r2SCAN predicts that MoPAs (Cmc2_1, #36) (-1.5% (001) biaxial strain) (remark: without LO-TO splitting) has a highest optical phonon frequency at Γ of 453 1/cm.
r2SCAN predicts that BaCaNb2O6 (Fm-3m) (at 7.5 GPa) (remark: without LO-TO splitting) has a highest optical phonon frequency at Γ of 795 1/cm.
Experimentally, GaAs (P63mc) has a highest zone-centre phonon of 267 cm⁻¹ (nanostructure, Raman scattering at room temperature). PET-OMAD-S (machine-learned potential) predicts that wurtzite GaAs (P63mc) (remark: without LO-TO splitting) has a highest optical phonon frequency at Γ of 254 1/cm.
r2SCAN+rVV10 gives SnGeO3 (R-3, #148) (remark: without LO-TO splitting) a highest optical phonon frequency at Γ of 730 1/cm.